First-principles data

Formula & Space group & System & experimental value & Method & Theoretical band gap [eV] \\
\hline
BN & #42 & -1% biaxial strain in the (010) plane & unstrained BN (hexagonal, P63/mmc): band gap = 6.4 eV (approximate) & HSE06 hybrid DFT & 4.73 \\
Bi2O2Se & #139 & +1.5% biaxial strain in the (001) plane & - & GW (G0W0 from PBE) & 0.88 \\
ZB GaAs & - & +1.5% biaxial strain in the (001) plane & unstrained GaAs (F-43m): band gap = 1.43 eV (bulk) & RPBE & 0.42 \\
NaNCO & #160 & - & - & PBE0 & 6.73 \\
Au2CuAl & I-4m2 & - & - & DFT-LDA & 0.00 \\
wurtzite BeTe & P63mc & - & BeTe (F-43m): band gap = 2.8 eV (indirect) & HSE06 hybrid DFT & 2.88 \\
rock salt PbSe & - & +3.6% uniaxial strain along [001] & unstrained PbSe (cubic, Fm-3m): band gap = 0.27 eV (300 K) & HSE06 hybrid DFT & 0.79 \\
Ge3Si & #115 & +1.5% uniaxial strain along [001] & - & HSE06 hybrid DFT & 0.86 \\
TiAl2 & #139 & - & - & r2SCAN+SOC & 0.00 \\
B3 AlAs & - & - & band gap = 2.15 eV (zincblende, 300 K, indirect, excitonic gap, photoluminescence) & GW (G0W0 from PBE) & 2.02 \\
cubic perovskite RbMgF3 & #221 & - & - & HSE03 & 9.31 \\
Al4Sb3As & #160 & - & - & DFT (PBEsol) & 0.39 \\
Ti2WAl5 & P4/mmm & - & - & DFT (PBEsol) & 0.00 \\
WMoC & P3m1 & - & - & DFT-LDA & 0.00 \\
MoVC2 & P-3m1 & - & - & rSCAN & 0.00 \\
rock salt KCl & #225 & at 4 GPa & KCl (NaCl type, Fm-3m) at ambient pressure: band gap = 8.5 eV & DFT-LDA & 5.75 \\
perovskite Ti3AlC & - & -2.25% biaxial strain in the (001) plane & - & DFT-LDA & 0.00 \\
defect chalcopyrite CdAl2Se4 & #82 & - & optical gap = 2.95 eV (assuming a direct transition, at room temperature, by optical transmittance and reflectance, on a single crystal) & HSE06 hybrid DFT & 3.12 \\
NiAs-type ScTe & - & +2.4% uniaxial strain along [0001] & - & DFT (PBEsol) & 0.00 \\
GeSi3 & #156 & - & - & GW (G0W0 from PBE) & 0.85 \\
Zn4Se3O & #215 & - & - & PBE+D3 & 0.36 \\
HgZnSeTe & R3m & - & - & HSE06 hybrid DFT & 0.28 \\
MgO & #225 & +4.5% shear strain between [110] and [001] & unstrained MgO (Fm-3m): band gap = 7.8 eV & PBE0@PBE & 6.96 \\
half-Heusler HfNiSn & - & at 12 GPa & HfNiSn (half-Heusler, F-43m): band gap = 0.22 eV (approximate, undoped) & r2SCAN meta-GGA & 0.54 \\
zinc blende CdTe & #216 & - & band gap = 1.5 eV (bulk) & HSE06@PBE & 1.44 \\
AlB2N3 & #119 & +1% biaxial strain in the (100) plane & - & DFT (PBEsol) & 2.91 \\
SnSi7 & #121 & - & - & GFN1-xTB (tight binding) & 0.00 \\
fcc Au & - & +1.5% biaxial strain in the (110) plane & unstrained Au (Fm-3m): band gap = 0 eV (a metal, no gap) & r2SCAN meta-GGA & 0.00 \\
Ag & Fm-3m & +3% shear strain between [001] and [110] & unstrained Ag (Fm-3m): band gap = 0 eV (a metal, no gap) & PBE+SOC & 0.00 \\
zinc blende GaP & #216 & - & band gap = 2.24 eV (p-type) & PBEsol0 & 2.87 \\
half-Heusler LiZnAs & F-43m & - & band gap = 1.5 eV (direct) & DFT-LDA & 0.76 \\
GaAl3Sb4 & #115 & - & - & GW (G0W0 from PBE) & 1.32 \\